First-principles data

praseodymium chromite in No. 167 by PBEsol+SOC → magnetic moment 1.0 μ_B/atom
ordered In0.25Ga0.75P0.75Sb0.25 in No. 160 by GGA-PBEsol → volume 23 Å³/atom
MoGaO4F in No. 129 by GGA-PBEsol → static k value 9
chalcopyrite copper indium diselenide by r²SCAN0 → volume 24 Å³/atom [measured: volume 24.29 Å³/atom (diffraction)]
Bi2SrO4 in No. 166 by rVV10 → softest optical mode frequency at q = 0 (negative if unstable) 40.56 cm⁻¹
ZnZrHfN in No. 12 by HSE → formation energy per atom -1.0 eV/atom
HgSn2ZnSe4 in C2/m by GGA-PBEsol → volume 23 Å³/atom
ordered SnSe0.5S1.5 in No. 5 by r²SCAN → average electronic part of the relative permittivity 5.311, isotropically averaged refractive index n(λ → ∞) 2.305
InAuTi in No. 216, (001) in-plane biaxial strain of +3% by r²SCAN0 → calculated band gap E_g 1.3 eV
ordered Ba0.8Sr0.2O in No. 87 by HSE → calculated band gap E_g 3.5 eV
LaPd2Al3 in P6/mmm by GGA-PBEsol → formation energy per atom -0.8 eV/atom
Hf3B4 in No. 71 by DFT-LDA (remark: doubtful: it includes the strain energy of another functional's geometry) → formation energy per atom -0.9 eV/atom
ordered ZnSn0.5Si0.5N2 in No. 82 by HISS → calculated smallest direct gap 3.667 eV
SnZrSSe3 in No. 156, 2 GPa by r²SCAN+D3(BJ) → volume 24 Å³/atom
Cu2Ta in No. 194 by HSE → softest optical mode frequency at q = 0 (negative if unstable) -52.59 cm⁻¹
delta-tungsten mononitride in No. 187 by r²SCAN → D(E) averaged from about 0.2 eV below to about 0.2 eV above E_F 0.491 states/eV per atom, average Fermi velocity 7.398 10⁵ m/s